Computed values

[DFT-PBEsol] fcc cobalt: DOS near E_F (about ±0.2 eV) = 1.143 states/eV per atom, average band velocity magnitude at E_F = 3.740 10⁵ m/s, spin polarisation in the vicinity of the Fermi level = -74.04 %, Voigt–Reuss–Hill shear modulus = 115.3 GPa, Young's modulus (Voigt–Reuss–Hill average) = 298.9 GPa, c11 = 333.6 GPa; vs observed: Young's modulus = 199.7 GPa (β (fcc), 298 K), C11 = 225 GPa (298 K); Co (P63/mmc): shear modulus = 80 GPa (298 K)
[WC] Cd3Sn2Se2Te3 (space group #12): DOS near E_F (about ±0.2 eV) = 0.123 states/eV per atom
[DFT-r2SCAN] Mo4AuGeC2 (space group #187), uniaxially strained by -2.4% along [11-20], zero transverse strain: DOS near E_F (about ±0.2 eV) = 0.528 states/eV per atom, elastic strain energy = 8.553 meV atom⁻¹, axial stress under uniaxial loading (tensile positive) = -8.668 GPa
[DFT-PBEsol] IrPt2PdSi4 (space group Pm): DOS near E_F (about ±0.2 eV) = 0.231 states/eV per atom
[DFT-PBEsol] PtAgF4 (space group #12) (remark: doubtful): DOS near E_F (about ±0.2 eV) = 0.819 states/eV per atom
[DFT-PBEsol] Hf3Fe (space group #63): DOS near E_F (about ±0.2 eV) = 1.066 states/eV per atom
[DFT-r2SCAN] MnFe4Pt3 (space group #25), lattice fixed to that of MnFe4Ni3 (remark: doubtful): DOS near E_F (about ±0.2 eV) = 0.699 states/eV per atom, spin polarisation in the vicinity of the Fermi level = -19.71 %, largest local magnetic moment (spin contribution) = 2.747 μB
[DFT-PBEsol] NiBr3 (space group #167): DOS near E_F (about ±0.2 eV) = 0.982 states/eV per atom
[DFT-PBEsol] Fe2CoCuB4 (space group #44), -2.4% [100] uniaxial strain: DOS near E_F (about ±0.2 eV) = 0.546 states/eV per atom, spin polarisation in the vicinity of the Fermi level = -38.78 %, largest local magnetic moment (spin contribution) = 0.820 μB, elastic strain energy = 3.815 meV atom⁻¹, axial stress under uniaxial loading (tensile positive) = -6.109 GPa
[DFT-PBEsol] Fe7Ni3 (space group #12): DOS near E_F (about ±0.2 eV) = 1.201 states/eV per atom, spin polarisation in the vicinity of the Fermi level = -7.11 %, Voigt–Reuss–Hill shear modulus = 65.79 GPa, Young's modulus (Voigt–Reuss–Hill average) = 168.3 GPa, largest local magnetic moment (spin contribution) = 2.327 μB, polycrystalline Poisson's ratio ν (Hill average) = 0.279
[DFT-PBEsol] Pt7Ni (space group #225), -3% [111] uniaxial strain: DOS near E_F (about ±0.2 eV) = 1.610 states/eV per atom, spin polarisation in the vicinity of the Fermi level = -25.25 %, largest local magnetic moment (spin contribution) = 0.887 μB, elastic strain energy = 10.94 meV atom⁻¹, axial stress under uniaxial loading (tensile positive) = -8.397 GPa
[DFT-PBEsol] CrFe5Cu2 (space group #139) (remark: doubtful): DOS near E_F (about ±0.2 eV) = 0.944 states/eV per atom, spin polarisation in the vicinity of the Fermi level = -38.52 %, largest local magnetic moment (spin contribution) = 1.865 μB, E_MCA (positive: easy axis, negative: easy plane) = 0.095 meV atom⁻¹, MAE per unit volume (positive for easy-axis anisotropy) = 1.409 MJ/m³, element-resolved orbital moment for the most magnetic element = 0.038 μB